First-principles data

Compound, Symmetry, System, Theory, Remark, Result, experimental value
monoclinic Ga4GeTe8, No. 12, -, PBE+D3(BJ), -, volume per atom 33.4 Å³ per atom, -
orthorhombic tridymite (SiO2), C2221, +2% uniaxial strain along [001], PBE, -, volume per atom 16.1 Å³ per atom, unstrained SiO2 (C2221): volume 15.08 Å³/atom (diffraction)
hexagonal Al2GaN3, No. 186, -, PET-OMat-S (machine-learned potential), -, volume per atom 11.0 Å³ per atom, -
rhombohedral zinc germanium nitride, No. 160, -, LDA, -, arithmetic mean of the Voigt and Reuss shear moduli 79.79 GPa; Young's modulus E in the Hill approximation 207.3 GPa; elastic stiffness c11 296.4 GPa; elastic stiffness c12 126.1 GPa; elastic stiffness c13 89.58 GPa; elastic stiffness c33 342.7 GPa, -
orthorhombic titanium orthosilicate, No. 65, -, rigid-ion Morse (force field), without LO-TO splitting, highest Γ-point phonon frequency 953 cm^-1, -
rhombohedral PdCo, No. 166, -, MACE-MPA-0 (machine-learned potential), -, volume per atom 13.5 Å³ per atom, -
orthorhombic Co3Rh3W2, No. 38, +2% [001] uniaxial strain, PBEsol, -, density of states N(E) averaged over approximately EF ± 0.2 eV 0.674 states/eV per atom; degree of spin polarisation around EF -8.79 %; maximum spin magnetic moment on a single atom 0.561 Bohr magnetons; σ_uniaxial (tensile > 0) 7.542 GPa, -
monoclinic CoMnAs4, No. 10, -, revPBE, doubtful: it includes the strain energy of another functional's geometry, E_form -0.20 eV atom⁻¹, -
monoclinic Ni2GeSi, No. 11, at 2.5 GPa, PW91, -, density of states N(E) averaged over approximately EF ± 0.2 eV 0.316 states/eV per atom, -
GaSe, -, "sheet, -1% uniaxial strain along a shortest lattice vector", PBE, -, ⟨dNN⟩ 2.479 Å; distance between the outermost atomic planes 4.833 Å; shortest bond length from Ga to its first coordination sphere 2.469 Å; largest Ga–ligand distance in the first coordination shell 2.497 Å; lateral strain ε_lat (in-plane) 0.227 %, -
CuAu-ordered AlGaAs2, -, (001) plane strained biaxially by -2%, LDA, -, strain energy 6.913 meV per atom; average of the two in-plane principal stresses (tension taken as positive) -2.543 GPa, -
rhombohedral Zn3Cd2Mg2Se7, No. 160, -, SevenNet-0+D3(BJ) (machine-learned potential), -, elastic stiffness c44 13.18 GPa; ν_VRH 0.369; longitudinal sound speed in the polycrystalline material 3.946 km s⁻¹; shear sound speed (polycrystalline) 1.796 km s⁻¹; Debye temperature (elastic) 205.4 K, -
tetragonal In2AsN, No. 115, (001) plane strained biaxially by -2%, PBE+D3(BJ), -, average Fermi velocity 3.087 10⁵ m/s, -
ferroelectric sodium nitrite, -, +0.8% [001] uniaxial strain, BLYP+D3(BJ), without LO-TO splitting, highest Γ-point phonon frequency 1262 cm^-1, "unstrained NaNO2 (ferroelectric, Imm2): highest zone-centre phonon 1320 cm⁻¹ (298 K, A1 internal mode nu1, only TO modes listed)"
cubic BiTiSn2O6, No. 225, -, r2SCAN, doubtful: it includes the strain energy of another functional's geometry, E_form -1.55 eV atom⁻¹, -
Ti2Si, R-3m, -, PBE, -, lattice parameter along the a axis 3.576 Å; length of lattice vector c 14.17 Å; mass per unit volume 3.929 g/cm^3; ⟨dNN⟩ 2.474 Å, -
orthorhombic SnHfO4, No. 65, +2.4% [001] uniaxial strain, GW (G₀W₀@PBE), -, calculated minimum vertical band gap 3.846 eV, -
tetragonal Pb4SeSTe2, No. 123, -, PET-OMat-S (machine-learned potential), -, E_form -0.43 eV atom⁻¹, -
orthorhombic Al4RuNiIr2, No. 65, -, PBE, doubtful: it includes the strain energy of another functional's geometry, E_form -0.80 eV atom⁻¹, -
rhombohedral InSc4N5, No. 166, [0001]–[1-100] shear strain: +3.38%, PBEsol, -, calculated VBM–CBM gap 0.34 eV, -
dolomite-type SrB2SnO6, -, (0001) plane strained biaxially by +1%, SCAN, -, calculated minimum vertical band gap 4.596 eV, -
TiSi3C4, P-4m2, -, optB86b-vdW, -, reciprocal of the direction-averaged inverse hole effective mass 0.670 mₑ, -
rhombohedral Zn3Mg5S8, No. 160, -, PBE, -, CBM effective mass 0.40 mₑ, -
paraguanajuatite (bismuth selenide), -, -, HSE06+D4, -, calculated VBM–CBM gap 0.58 eV, "band gap 0.3 eV (rhombohedral, single crystal)"
Ta2WOs, Fm-3m, -, PBE, -, bulk modulus B 273 GPa, -
orthorhombic Zr2SrBaO6, No. 25, -2% [100] uniaxial strain, PBEsol, -, volume per atom 14.3 Å³ per atom, -
tetragonal Ca5Cl2Br8, No. 85, -, PBEsol, -, CBM effective mass 0.97 mₑ, -
AuZn3, Pm-3m, -, PET-OMAD-S (machine-learned potential), -, arithmetic mean of the Voigt and Reuss shear moduli 23.18 GPa; Young's modulus E in the Hill approximation 65.37 GPa; elastic stiffness c11 141.1 GPa; elastic stiffness c12 111.6 GPa; elastic stiffness c44 31.39 GPa; ν_VRH 0.410, -
monoclinic Si3Ge5, No. 8, (001) plane strained biaxially by +0.5%, r2SCAN, -, largest Si–ligand distance in the first coordination shell 2.430 Å; relative change in the (001) interplanar spacing -0.281 %, -
monoclinic Ti3HfSi2Ge2, No. 6, -, PBEsol, -, volume per atom 15.6 Å³ per atom, -
rhombohedral Sn15Gd4Li, No. 166, -, PBE+U, -, maximum spin magnetic moment on a single atom 6.940 Bohr magnetons, -
rhombohedral AlMn3Mg2Se8, No. 166, -, MACE-MPA-0 (machine-learned potential), without LO-TO splitting, highest Γ-point phonon frequency 300 cm^-1, -